Computed values

monoclinic Mg2Pb5S5Se2 (space group Cm) by optB88-vdW -> calculated smallest direct gap 0.940 eV
BaSbH (space group P1), -3% biaxial strain in the (010) plane by DFT-HSE06 -> calculated smallest direct gap 1.146 eV
monoclinic Sr2GaSiN (space group P2_1/m) by HSEsol -> calculated smallest direct gap 1.295 eV
rhombohedral Ba2BiBr (space group R-3m) by DFT-HSE06 -> calculated smallest direct gap 1.585 eV, shear modulus (Hill average) 11.45 GPa, Young's modulus (Hill average) 28.82 GPa, elastic constant C11 40.21 GPa, elastic constant C12 14.31 GPa, elastic constant C13 13.32 GPa
cubic Cs2LiGaF6 (space group Fm-3m) by DFT-HSE06 -> calculated smallest direct gap 8.368 eV
massicot (PbO), pressure: 4 GPa by DFT (LDA) -> calculated smallest direct gap 1.942 eV; vs measured: PbO (P4/nmm) at ambient pressure: smallest direct gap 2.84 eV (300 K, optical absorption)
orthorhombic Sc3InS6 (space group Cmc2_1) by HSEsol -> calculated smallest direct gap 2.658 eV
tetragonal Bi2O2Se (space group I4/mmm), -2.4% [100] uniaxial strain, lateral dimensions fixed by DFT-HSE06 -> calculated smallest direct gap 2.265 eV, hole mass (harmonic mean over directions) 0.450 m_e, energy relative to the unstrained cell 6.290 meV/atom, uniaxial stress, positive in tension -4.367 GPa; vs measured: unstrained Bi2O2Se (I4/mmm): hole mass 0.3 m_e (single crystal, transverse, ARPES)
trigonal In4Al2P5As (space group P3m1) by DFT-PBEsol -> calculated smallest direct gap 0.698 eV
monoclinic Ca3MgGe4O12 (space group Pm) by B1WC -> calculated smallest direct gap 4.053 eV
monoclinic BiIn5S2Te7 (space group Cm), lattice parameters set to BiSb5S2Te7 values by HISS -> calculated smallest direct gap 0.996 eV
CO2 (space group P6222) by evGW0@r2SCAN -> calculated smallest direct gap 10.25 eV
orthorhombic BaSiOSe2 (space group P2_12_12_1), lattice parameters set to SrSiOSe2 values by DFT-HSE06 -> calculated smallest direct gap 3.879 eV, shear modulus (Hill average) 18.53 GPa, Young's modulus (Hill average) 47.95 GPa, Poisson's ratio (Hill average) 0.294, longitudinal speed of sound in a polycrystal 3.688 km/s, transverse speed of sound in a polycrystal 1.993 km/s
Zr2SnSSe5 (space group P3m1) by GW (G₀W₀@HSE06) -> calculated smallest direct gap 1.907 eV
trigonal LaScO3 (space group P3m1) by DFT-r2SCAN -> calculated smallest direct gap 4.173 eV; vs measured: LaScO3 (Pnma): band gap 6.0 eV (onset of optical conductivity)
β-AgGaO2 by HSEsol -> calculated smallest direct gap 1.784 eV, median energy of the optical transitions 8.684 eV; vs measured: band gap 2.2 eV (powder)